Computed values

r²SCAN+SOC gives TiCu3 in P6_3/mmc a DOS near E_F (about ±0.2 eV) of 0.915 states/eV per atom.

HISS gives Ti5Ir in Cmmm a DOS near E_F (about ±0.2 eV) of 0.750 states/eV per atom.

optB88-vdW predicts that SrAg2S2 in P-3m1 has an enthalpy of formation of -1.04 eV per atom.

HSE06 gives RuAu5 in Cmmm (remark: doubtful: the cell isn't fully relaxed) a calculated bandgap of 0.00 eV.

r²SCAN gives Au2InGaO4 in Pnnm an enthalpy of formation of -1.23 eV per atom.

r²SCAN predicts that MgZn2SeTe2 in Imm2 (+4.5% shear strain between [100] and [010]) has a static ε_r of 9.2.

LDA predicts that In4P2AsSb in P-42m has an enthalpy of formation of -0.14 eV per atom.

BLYP gives CdSi in Cmcm (remark: doubtful: it includes the strain energy of another functional's geometry) an enthalpy of formation of 0.30 eV per atom.

vdW-DF-cx gives Rh2Ru in Immm a calculated bandgap of 0.00 eV.

r²SCAN predicts that Ga2AsSb in P3m1 (uniaxially strained by -1.2% along [11-20]) has a lowest Γ-point phonon frequency excluding acoustic modes (imaginary reported as negative) of 39.88 cm-1.

LDA gives BaMgBiH in P3m1 an atomic volume of 24.7 Å³ per atom.

HSE06 gives HfZrAg2 in P4mm a lowest Γ-point phonon frequency excluding acoustic modes (imaginary reported as negative) of 116.8 cm-1.

r²SCAN+D3(BJ)-ATM predicts that Ba2SrO3 in Immm (remark: doubtful: it includes the strain energy of another functional's geometry) has an enthalpy of formation of -2.87 eV per atom.

Experiment gives Ru2B3 (P63/mmc) a volume of 9.36 Å³/atom (diffraction). SCAN+rVV10 predicts that Ru2B3 in P63/mmc has an atomic volume of 9.3 Å³ per atom.

HSE06 predicts that BaInPdCd in R3m has an elastic stiffness constant C13 of 21.07 GPa, an elastic stiffness constant C33 of 46.76 GPa, an elastic stiffness constant C44 of 15.64 GPa, a ν_H of 0.304, a polycrystalline longitudinal sound velocity of 3.106 km/s and a polycrystalline transverse sound velocity of 1.648 km/s.

PBEsol+DMFT predicts that V2NSb in P6_3/mmc has a largest screened d-shell local moment in the paramagnetic phase of 0.337 Bohr magnetons, an instantaneous d-shell moment (maximum over sites) of 1.834 Bohr magnetons and a QP mass enhancement of 1.383.